First-principles data

* WRu3FeSi5 (space group P4mm): MACE-MPA-0 (machine-learned potential) volume 12 Å^3/atom
* W3MoO12 (space group I4mm): DFT-LDA volume 14 Å^3/atom
* C6H14O5 (space group C2): PET-OMat-S+D3(BJ) (machine-learned potential) volume 7 Å^3/atom; vs observed: volume = 7.92 Å³/atom (296 K, diffraction)
* GdCoPb5 (space group P4/mmm): r²SCAN volume 27 Å^3/atom
* Hf2TiVO8 (space group Pmm2), +1.6% uniaxial strain along [010]: GGA-PBEsol volume 12 Å^3/atom
* HfZrPdS6 (space group P1): SevenNet-l3i5+D3(BJ) (machine-learned potential) volume 20 Å^3/atom
* In3GaP3Sb (space group Cm), under uniaxial strain of +3% in the [010] direction: PET-OMAD-S (machine-learned potential) volume 26 Å^3/atom
* In2GaAlSb2As2 (space group Cm), +1.6% uniaxial strain along [001]: GGA-PBEsol volume 29 Å^3/atom
* Ba4AsI5 (space group Immm): r²SCAN volume 47 Å^3/atom
* Mg5Zr4 (space group I4/mmm), -1% biaxial strain in the (110) plane: MACE-MPA-0 (machine-learned potential) volume 22 Å^3/atom
* Cd3WN4 (space group I-42m): GGA-PBEsol volume 15 Å^3/atom
* AgGaSe2O8 (space group C2/m), under uniaxial strain of +1.2% in the [001] direction: HSE volume 14 Å^3/atom
* Rb3RhH6 (space group Fm-3m), pressure: 3 GPa: PET-MAD-S 1.6 (machine-learned potential) volume 15 Å^3/atom
* Fe3Pd4Si (space group I4/mmm): HISS (remark: not the ground state) volume 14 Å^3/atom
* SrSiO3 (space group Pm-3m), -1.5% biaxial strain in the (001) plane: r²SCAN volume 10 Å^3/atom; vs observed: unstrained SrSiO3 (C2/c): volume = 14.92 Å³/atom (293 K, diffraction)
* Li7NbO6 (space group R3), -1% biaxial strain in the (11-20) plane: MACE-MPA-0 (machine-learned potential) volume 9 Å^3/atom
* PuNTe (space group P4/nmm), (001)-plane biaxial strain: +1%: GGA-PBEsol volume 18 Å^3/atom
* NTe (space group Cmcm), started as Cmcm: DFT-LDA volume 18 Å^3/atom
* tungsten sulfoselenide (space group Imm2): GFN1-xTB (tight binding) (remark: doubtful: it relaxed to a cell whose proportions differ from the given one's by over 8%) volume 18 Å^3/atom
* Zr3Ti2Se10 (space group C2/m): r²SCAN+D3(BJ) volume 24 Å^3/atom
* Hf2TiRu (space group P4/mmm), (001)-plane biaxial strain: -1.5%: GGA-PBEsol volume 18 Å^3/atom
* MoWIr4Si2 (space group P4/mmm): PET-OMat-S (machine-learned potential) volume 14 Å^3/atom
* Mg3Ag2P2Te (space group P4/mmm): GGA-PBEsol volume 20 Å^3/atom
* B2 PdAl (space group Pm-3m): r²SCAN volume 14 Å^3/atom